optB86b-vdW run on PdRaCl6 (R-3m) finished: volume = 25.6 Å³ per atom
vdW-DF3-opt2 run on La2AuZn (Pm) finished: volume = 26.7 Å³ per atom
HSE run on SbSeO (I4/mmm) finished: volume = 19.0 Å³ per atom
r²SCAN run on Al5AuZr (P4/mmm) finished: volume = 17.7 Å³ per atom
r²SCAN run on SnBaF6 (R-3m), -1% uniaxial strain along [11-20] finished: volume = 15.1 Å³ per atom
PET-OMAD-S (machine-learned potential) run on Al5P3As2 (Imm2), at 4 GPa finished: volume = 20.4 Å³ per atom
r²SCAN run on InS (Pnnm), -3% biaxial strain in the (010) plane finished: volume = 23.7 Å³ per atom; vs experimental value: unstrained InS (Pnnm): volume = 23.29 Å³/atom (diffraction)
PET-MAD-S 1.6+D3(BJ) (machine-learned potential) run on Rb2K2CsF5 (C2/m) finished: volume = 21.4 Å³ per atom
GGA-PBEsol run on BiNi4Dy4Sb3 (P-43m) finished: volume = 20.8 Å³ per atom
r²SCAN run on Rh4Bi4Se3S (R3), -0.8% uniaxial strain along [11-20] finished: volume = 20.8 Å³ per atom
PET-OMat-S (machine-learned potential) run on Cr3Si-type RhNb3, -0.5% uniaxial strain along [110] finished: volume = 17.3 Å³ per atom; vs experimental value: unstrained RhNb3 (Pm-3n): volume = 16.73 Å³/atom (diffraction)
r²SCAN run on Ag3AuLa2 (Pmm2) finished: volume = 24.7 Å³ per atom
r²SCAN run on Ca3SSe2 (Immm) finished: volume = 25.1 Å³ per atom
PET-OMat-S (machine-learned potential) run on Sn2TiZrHf4 (I4/mmm) finished: volume = 21.3 Å³ per atom
r²SCAN+rVV10 run on SnIn2MgS4 (I-42m) finished: volume = 24.4 Å³ per atom
PBEsol+D3(BJ) run on AgSrO2 (P4/mmm) finished: volume = 14.1 Å³ per atom
r²SCAN run on ZnGePAs (R3m), at 2 GPa finished: volume = 20.8 Å³ per atom
GFN1-xTB (tight binding) run on CdPb4Te3Se2 (C2/m) finished: volume = 28.3 Å³ per atom
CHGNet 0.3.0 (machine-learned potential) run on Mo2AgScO8 (I-4m2), at 7.5 GPa finished: volume = 13.1 Å³ per atom
r²SCAN run on SnMg2GeP4 (I-4) finished: volume = 23.5 Å³ per atom
PET-OMat-S (machine-learned potential) run on NiPt7 (Fm-3m) finished: volume = 15.1 Å³ per atom
r²SCAN+rVV10 run on D022 VNi3 (I4/mmm) finished: volume = 10.8 Å³ per atom; vs experimental value: volume = 11.14 Å³/atom (diffraction)
r²SCAN run on In2Zn3PdZr2 (P-4m2) finished: volume = 17.9 Å³ per atom
GGA-PBEsol run on CrSi2 (Fddd), +3% biaxial strain in the (001) plane finished: volume = 12.0 Å³ per atom; vs experimental value: unstrained CrSi2 (P6422): volume = 12.02 Å³/atom (diffraction)